Simulation summary

* trigonal Zr4SnSe5Te5 in P3m1, neutral Se vacancy (site 2 of 5), vs. pure elements, 45 atoms/cell: r2SCAN+D3(BJ) formation energy E_f 3.47 eV
* tetragonal IrCo2Al(110) slab in P4/mmm, 3.7-Å-thick slab: DFT (r2SCAN) γ_surf 1.99 J/m²
* tetragonal InAlBi2(110) slab in I-42d, 7.0-Å-thick slab: hybrid DFT (HSE06) calculated smallest direct gap 0.793 eV
* Zr12PdIn3 in P4/mmm: PET-OMat-S (machine-learned potential) G_VRH 31.14 GPa, VRH-averaged elastic modulus E 83.91 GPa, elastic stiffness c11 124.3 GPa, elastic stiffness c12 74.59 GPa, elastic stiffness c13 75.47 GPa, elastic stiffness c33 124.1 GPa
* zinc-blende AlSb: DFT (PBEsol) G_VRH 28.76 GPa, VRH-averaged elastic modulus E 73.25 GPa, elastic stiffness c11 80.46 GPa, elastic stiffness c12 40.57 GPa, elastic stiffness c44 36.76 GPa, ω_max(Γ) of the simulation cell 335.8 cm⁻¹ [expt.: shear modulus 31.9 GPa, Young's modulus 83 GPa (polycrystal, 298 K), C11 87.69 GPa (zinc blende, 300 K), C12 44.27 GPa (single crystal, 300 K), C44 41.6 GPa (cubic ZnS structure)]
* tetragonal Zn4STe3(100) slab in I-42m, 5.9-Å-thick slab: DFT (r2SCAN) electron affinity χ 4.11 eV
* Ta2Nb2VN5 in P-6m2, neutral V-on-Ta antisite, 40-atom cell, from the pure elements: hybrid DFT (HSE06) (remark: doubtful: it includes the strain energy of another functional's geometry) formation energy E_f 0.29 eV
* orthorhombic Ca2In8Sn in Cmmm, Sr at the Ca position, 1 in every 6 substituted: r2SCAN+SOC (remark: doubtful: it includes the strain energy of another functional's geometry) energy of substitution 0.11 eV
* monoclinic ScPb2BiO6(010) slab in P2_1/c, 8.8-Å-thick slab: DFT-LDA calculated smallest direct gap 1.167 eV
* tetragonal MoIr2Al(110) slab in P4/mmm, 8.0-Å-thick slab: DFT (r2SCAN) γ_surf 2.96 J/m²
* rhombohedral BaIrGa2(10-10) slab in R-3m, 12.3-Å-thick slab: r2SCAN+SOC work function φ 3.19 eV
* La4YSe5 in I4/mmm: PET-OMAD-S (machine-learned potential) elastic stiffness c11 93.73 GPa, elastic stiffness c12 87.55 GPa, elastic stiffness c13 17.51 GPa, elastic stiffness c33 164.3 GPa, elastic stiffness c44 -2.60 GPa